Formula, Symmetry, System, Method, Result, expt.
Ti₂CrFeO₆, P1, -, PBE+U, lattice parameter along the a axis 5.100 angstrom; unit cell dimension b 5.149 angstrom; unit cell dimension c 5.522 angstrom, -
Na6ZnSn2, C2/m, -2.4% biaxial strain in the (010) plane, r²SCAN, lattice parameter along the a axis 9.761 angstrom; unit cell dimension b 5.492 angstrom; unit cell dimension c 9.062 angstrom; ρ_calc 3.042 g cm⁻³; mean NN distance 2.925 angstrom; minimum distance from Zn to its nearest neighbors 2.543 angstrom, "Na6ZnSn2 (C2/m): a = 10.077, b = 5.473, c = 9.316 Å (single crystal, 293 K, single-crystal X-ray diffraction, on the paper's own axes)"